Crystal, Symmetry, System, Theory, Remark, Total magnetic moment per atom [μ_B/atom], experiment
full-Heusler MnNi2Sb, -, -1% uniaxial strain along [001], PBEsol, -, 1.0, unstrained MnNi2Sb (Fm-3m): saturation moment per atom = 0.805 μB (low-temperature magnetization)
Ba2Fe2O5, "P4/mmm, tetragonal", spins parallel, MS-PBEl, -, 0.9, -
rock salt NpP, -, -, LDA (VWN), -, 1.7, -
Pt2Co5Cu, "Cmmm, orthorhombic", -, PBEsol, -, 1.1, -
VMn2Sn, P4/mmm, -, TM, doubtful, 0.7, -
FeCo3Ni12, "P4/mmm, tetragonal", -, PBEsol, -, 1.0, -
MnIn, "P4/mmm, tetragonal", -, LDA, -, 1.6, -
Na3CrH6, "C2/m, monoclinic", -, LDA, -, 0.3, -
Ba2FePtO6, "Fm-3m, cubic", +0.8% biaxial strain in the (110) plane, PBEsol, -, 0.5, -
C10H14FeN4O12, "P-1, triclinic", at 8 GPa, B1WC, -, 0.1, -
FeCoPd6, "P4/mmm, tetragonal", -2.25% biaxial strain in the (001) plane, HSE06, -, 1.0, -
TaVSi, "P-62m, hexagonal", -, r²SCAN+SOC, -, 0.4, -
MnRhAs, P-62m, spins parallel, r²SCAN, -, 1.3, -
UZn2Ge2, "I4/mmm, tetragonal", -, r²SCAN-L, -, 0.5, -
CsTiSe2, "C2/c, monoclinic", "-3% biaxial strain in the (100) plane, other dimensions held", MGGAC, -, 0.3, -
Co3Ga, "Fm-3m, cubic", -, LDA (VWN), -, 1.0, -
MnPd3Co3Pt, "P4mm, tetragonal", -, PBEsol, -, 1.3, -
CrGeAl2, "I4/mmm, tetragonal", +1.8% shear strain between [100] and [001], MS-B86bl, -, 0.0, -
Cr2PdTe6, "P-31m, trigonal", at 2 GPa, OFR2, -, 0.6, -
Rb2MgMnF6, "P4/mmm, tetragonal", -, PBEsol+U, not the ground state, 0.5, -
CrPd2Ag, P4/mmm, at 16 GPa, LDA, -, 0.8, -
BaSrScFeO6, "F-43m, cubic", on the lattice of BaSrScTiO6, PBEsol, -, 0.3, -
V2Ni3Pd3, "Fmmm, orthorhombic", on the lattice of V2Pd3Au3, r²SCAN, doubtful, 0.3, -
Sr2Co2CuO5, "Amm2, orthorhombic", on the lattice of Ca2Co2CuO5, PBEsol, -, 0.3, -